DFT results

r2SCAN meta-GGA predicts that ZnCdSb3As [P4_1, tetragonal] has a lattice thermal conductivity in its best direction at 300 K by the Boltzmann equation in r2SCAN of 4.24 W/(m K). r2SCAN meta-GGA gives Mg2SiO4 [R-3, rhombohedral] a volume of 12.4 Å³ per atom. Experimentally, Mg2SiO4 (Pnma) has a volume of 10.37 Å³/atom (298 K, diffraction). r2SCAN meta-GGA gives Mg3Sc2N [P-3m1, trigonal] a phonon-limited resistivity at 300 K along the best direction in r2SCAN of 19.53 μΩ cm, a ratio of the highest to the lowest resistivity by direction in r2SCAN of 3.05, a phonon-limited resistivity at 77 K by Ziman's formula in r2SCAN of 2.58 μΩ cm, a rise of the phonon-limited resistivity with temperature at 300 K in r2SCAN of 0.407 % per K, a Drude lifetime of the electrons at 300 K in r2SCAN of 12.7 fs and a plasma energy in r2SCAN of 3.91 eV. Boltzmann equation in r2SCAN predicts that Ga2GeAs2 [R3m, rhombohedral] (temperature: 300) has a mean lattice thermal conductivity in r2SCAN at 300 K of 37.3 W/(m K), a lattice thermal conductivity in its worst direction at 300 K by the Boltzmann equation in r2SCAN of 32.00 W/(m K), a ratio of the best direction's lattice thermal conductivity to the worst's at 300 K by the Boltzmann equation in r2SCAN of 1.25, a mean width of the phonons, as a share of their frequency, at 300 K by the Boltzmann equation in r2SCAN of 0.48 % and a share of the lattice thermal conductivity that is tunnelling between modes at 300 K by the Boltzmann equation in r2SCAN of 0.66 %. r2SCAN meta-GGA gives Ni8NbTa(110) surface [P4/m, tetragonal] (nonmagnetic calculation) a surface energy of 2.71 J/m². Meep, on r2SCAN+U with the gap of HSE06 predicts that Rh2CoCaO5 [Cmcm, orthorhombic] has a wire-grid extinction ratio at 365 nm of 4.4 dB and a wire-grid transmittance at 365 nm of 89 %. rev-vdW-DF2 predicts that CO2 [R-3m] has a density of 1.63 g/cm³ and an energy above competing phases of 12 meV/atom. In the lab, CO2 (solid, Pa-3) shows a density of 1.56 g/cm³ (solid). Boltzmann equation in PET-MAD, on a structure that the potential relaxed and DFT didn't, with Rb's mass set to 223 predicts that Rb2Si4O9 [P-1, triclinic] (temperature: 300, mass of: Rb, mass: 223.0) has a share of the lattice thermal conductivity that is tunnelling between modes at 300 K by the Boltzmann equation in a learned potential, with one element's mass changed of 31.31 %, a share of the heat-carrying phonons' scattering that is by four-phonon collisions at 300 K by the Boltzmann equation in a learned potential, with one element's mass changed of 14.7 %, a free path beyond which half of the heat is carried at 300 K by the Boltzmann equation in a learned potential, with one element's mass changed of 2.0 nm, a lattice thermal conductivity along a at 300 K by the Boltzmann equation in a learned potential, with one element's mass changed of 1.27 W/(m K), a lattice thermal conductivity along b at 300 K by the Boltzmann equation in a learned potential, with one element's mass changed of 1.31 W/(m K) and a lattice thermal conductivity along c at 300 K by the Boltzmann equation in a learned potential, with one element's mass changed of 0.48 W/(m K). r2SCAN meta-GGA predicts that BiCoTh(100) surface [F-43m, cubic] (nonmagnetic calculation) has a work function of 3.37 eV. r2SCAN+rVV10 predicts that GaGe2SbTe6 [P1] has a bulk modulus of 25 GPa. vdW-DF-cx gives mitrofanovite Pt3Te4 [R-3m] a calculated band gap of 0.00 eV. Experiment gives it a band gap of 0 eV (trigonal layered mitrofanovite, metallic, no gap). Boltzmann equation in r2SCAN+rVV10 predicts that Tl2SiTe3 [Pnma] (temperature: 300) has a mean lattice thermal conductivity at 300 K by the Boltzmann equation in r2SCAN of 0.45 W/(m K), a lattice thermal conductivity in its worst direction at 300 K by the Boltzmann equation in r2SCAN of 0.20 W/(m K), a ratio of the best direction's lattice thermal conductivity to the worst's at 300 K by the Boltzmann equation in r2SCAN of 4.35, a mean width of the phonons, as a share of their frequency, at 300 K by the Boltzmann equation in r2SCAN of 6.30 % and a share of the lattice thermal conductivity that is tunnelling between modes at 300 K by the Boltzmann equation in r2SCAN of 21.00 %.